Within SevenNet-0 (machine-learned potential), OsRuP4 [P2/m] is found to have a V/N of 14.8 A^3/atom.
NiBa₂H₄ [I4/mmm] was studied in DFT-PBEsol, where its V/N equals 16.3 A^3/atom.
AgSi₂P₃ [Cm] was studied in r²SCANh, where its V/N equals 19.3 A^3/atom.
Within PET-OMat-S (machine-learned potential), MoZr₂Si₆ [C222] is found to have a V/N of 15.5 A^3/atom.
Al2NP [Cm] was studied in DFT-HSE06, where its V/N equals 14.6 A^3/atom.
NaBC [P6̄m2] was studied in AM05, where its V/N equals 9.5 A^3/atom.
Within SevenNet-l3i5 (machine-learned potential), YLaO₂Te [I4mm] is found to have a V/N of 21.1 A^3/atom.
Within DFT-HSE06, FrLi2AgS2 [C2/m] is found to have a V/N of 33.9 A^3/atom.
Within r²SCAN+D3(BJ), Al₂Se₅ [Cc] is found to have a V/N of 25.1 A^3/atom.
Within DFT-r2SCAN, PtCo2Cu3 [Pm] is found to have a V/N of 12.2 A^3/atom.
Zn₂Ni₄Ti₅Hf [I4/mmm] was studied in PET-OMat-S (machine-learned potential), where its V/N equals 14.6 A^3/atom.
Within PET-MAD-S 1.6 (machine-learned potential), LaPt2B2C [I4/mmm] is found to have a V/N of 13.4 A^3/atom.
Within DFT-PBEsol, Ni₃Ti₃Ge₂Si [P6̄2m] is found to have a V/N of 13.2 A^3/atom.
Within MACE-MPA-0 (machine-learned potential), Al₃NiPt₂Zr₃ [P6̄2m] is found to have a V/N of 17.3 A^3/atom.
Within DFT-PBEsol, BaSiF₆ [Fm3̄m] is found to have a V/N of 19.4 A^3/atom. When BaSiF6 (R-3m) is measured, the volume is 13.08 Å³/atom (diffraction).
Bi₂NiF₈ [C2/m] was studied in r²SCAN+rVV10 (remark: not the ground state), where its V/N equals 12.6 A^3/atom.